formula & symmetry & case & theory & remark & result & experimental value \\
\hline
Nb2MoRu4Ag & P4/mmm & -1% biaxial strain in the (001) plane & LDA (VWN) & - & density of electronic states g(E) within roughly 0.2 eV on either side of the Fermi level 0.840 states/eV per atom & - \\
Cu3Au-type InNi3 & - & +1.5% shear, axes [001] and [110] & PBEsol+DMFT & - & largest long-lived d-shell local moment in the paramagnetic state 0.202 Bohr magnetons; instantaneous d-shell moment (maximum over sites) 1.000 Bohr magnetons; quasiparticle mass renormalisation 1.903 & - \\
trigonal Co2Ga3 & P-3m1, No. 164 & - & PBEsol & - & E_f -0.30 eV/atom & - \\
tetragonal MoTa7 & P4/mmm, No. 123 & +1% isotropic strain within the (001) plane & r²SCAN & - & strain perpendicular to the (001) plane -1.231 % & - \\
FeNi5Al2 & I4/mmm & - & PBEsol & - & volume 11.1 Å3/atom & - \\
cubic MnMoTa2 & Fm-3m, No. 225 & - & PBEsol & - & frequency of the lowest Γ-point optical mode (negative values denote imaginary frequencies) 168.1 cm⁻¹ & - \\
rhombohedral CuS2Sc5Se6 & R3m, No. 160 & - & r²SCAN & - & E_f -1.79 eV/atom & - \\
orthorhombic CoNiPtRh & Pmmm, No. 47 & - & SevenNet-0 (machine-learned potential) & without LO-TO splitting & highest optical phonon frequency at Γ 233 cm⁻¹ & - \\
Sc4ZrFe5 & P4/mmm & at 6 GPa & HSE06 & doubtful & computed Eg 0.00 eV & - \\
alpha-oxygen & C2/m, No. 12 & under uniaxial strain of +1% in the [010] direction & HISS & - & maximum site-projected spin moment 0.661 Bohr magnetons & - \\
triclinic C30H16N9 & P-1, No. 2 & at p = 2 GPa & r²SCAN & - & maximum site-projected spin moment 0.074 Bohr magnetons & - \\
hexagonal Ge3V5 & P6_3/mcm, No. 193 & -3% isotropic strain within the (0001) plane & PBEsol & - & volume 13.0 Å3/atom & unstrained Ge3V5 (P63/mcm): volume = 14.23 Å³/atom (diffraction) \\